Computed values

Q: What does HSE06@PBE give for InGaAlP3 (space group P3m1) (+2% biaxial strain in the (0001) plane)?
A: The calculated band gap is 1.7 eV.

Q: What does vdW-DF-cx give for HfZr3WC5 (space group R3m) (+3% uniaxial strain along [11-20], other dimensions held)?
A: The calculated band gap is 0.0 eV.

Q: What does PBEsol give for NbSiO4 (space group Cmmm) (at 3 GPa)?
A: The calculated band gap is 0.0 eV.

Task: estimate the PBE0@PBE result for Ca2MgH4P2O10 (space group P-1).
Answer: calculated band gap 8.3 eV

Task: estimate the HSE06@PBE result for lanthanum oxide chloride (space group P4/nmm).
Answer: calculated band gap 6.2 eV

Task: estimate the r2SCAN result for GeCS4 (space group I-4) (on the lattice of GeSiS4).
Answer: calculated band gap 2.3 eV

Task: estimate the GW (G0W0 from PBE) result for B3P2As (space group I-4m2) (+1% uniaxial strain along [100]).
Answer: calculated band gap 1.7 eV

Task: estimate the HSE03 result for rock-salt PbTe (space group Fm-3m) (+1% uniaxial strain along [001]).
Answer: calculated band gap 1.1 eV
Experiment gives unstrained PbTe (cubic, Fm-3m) a band gap of 0.31 eV (298 K).

Task: estimate the HSE06@PBE result for antifluorite dilithium oxide (+0.8% biaxial strain in the (111) plane).
Answer: calculated band gap 6.6 eV
Experimentally, unstrained Li2O (Fm-3m) has a band gap of 8.0 eV.

Q: What does r2SCANh give for Ga3PAs2 (space group P3m1)?
A: The calculated band gap is 1.9 eV.

Task: estimate the HSE06@PBE result for GaAl2As3 (space group P3m1) (+1% biaxial strain in the (0001) plane).
Answer: calculated band gap 1.7 eV

Q: What does r2SCAN give for CoRu3Ni2Si3 (space group I-4m2)?
A: The calculated band gap is 0.0 eV.

Q: What does PBE give for Li7Pb2 (space group Cmmm) (-0.75% uniaxial strain along [100])?
A: The calculated band gap is 0.0 eV.

Task: estimate the PBEsol result for Ag6SnSb (space group Pmm2) (+3% biaxial strain in the (001) plane, other dimensions held).
Answer: calculated band gap 0.0 eV

Q: What does optB88-vdW give for zinc monoxide (space group Fm-3m) (on the lattice of NiO)?
A: The calculated band gap is 1.4 eV.
In experiments on unstrained ZnO (wurtzite, P63mc), the band gap is 3.37 eV.

Task: estimate the TPSS result for W3Ru (space group P2/m) (+3.6% shear strain between [010] and [100]).
Answer: calculated band gap 0.0 eV

Task: estimate the PBEsol result for WMoO4 (space group P-6m2) (+1% uniaxial strain along [1-100]).
Answer: calculated band gap 0.4 eV

Q: What does HSE06@PBE give for In2Ga3Al3N8 (space group Pm) (-3% biaxial strain in the (001) plane)?
A: The calculated band gap is 2.1 eV.

Task: estimate the PBE result for an ultrathin sheet of Ti4Se4TeS3.
Answer: calculated band gap 0.0 eV

Task: estimate the HSE06@PBE result for Ga2SeS (space group R3m).
Answer: calculated band gap 1.9 eV

Task: estimate the PBEsol+D3(BJ) result for diindium trisulfide (space group P61).
Answer: calculated band gap 1.6 eV
Measurements on In2S3 (I41/amd) find a band gap of 2.1 eV.

Q: What does PBEsol give for δ-AuSn (space group P63/mmc) (-1% uniaxial strain along [11-20])?
A: The calculated band gap is 0.0 eV.
In the lab, unstrained AuSn (B8_1, P63/mmc) shows a band gap of 0 eV (a metal, no gap).

Q: What does GW (G0W0 from PBE) give for 1T-hafnium(IV) sulfide (-1.5% biaxial strain in the (0001) plane, other dimensions held)?
A: The calculated band gap is 1.6 eV.
As measured, unstrained HfS2 (P-3m1) has a band gap of 1.7 eV.

Task: estimate the HSE06+D4 result for CaZn3O4 (space group R3m) (-3.6% uniaxial strain along [11-20]).
Answer: calculated band gap 2.7 eV

Task: estimate the r2SCAN result for FeCoSi4 (space group R-3m) (at 5 GPa).
Answer: calculated band gap 0.0 eV

Q: What does r2SCAN give for GeSc2Se2Te2 (space group I-4m2)?
A: The calculated band gap is 0.6 eV.

Q: What does LDA give for 2H-silver gallate (space group P63/mmc)?
A: The calculated band gap is 0.5 eV.
Measurements on AgGaO2 (β, cristobalite type) find a band gap of 2.18 eV.

Q: What does PBEsol give for W5Mo2 (space group Fmmm) (+2.4% uniaxial strain along [010])?
A: The calculated band gap is 0.0 eV.

Q: What does HSE06 give for Hf2GeO6 (space group Immm)?
A: The calculated band gap is 2.3 eV.

Q: What does LDA (VWN) give for IrPtAu2 (space group P-6m2)?
A: The calculated band gap is 0.0 eV.

Task: estimate the HSEsol result for tetragonal magnesium difluoride.
Answer: calculated band gap 9.3 eV
Measurements on it find a band gap of 12.2 eV.

Q: What does LDA give for Ti3VNi2Al6 (space group P2/m)?
A: The calculated band gap is 0.0 eV.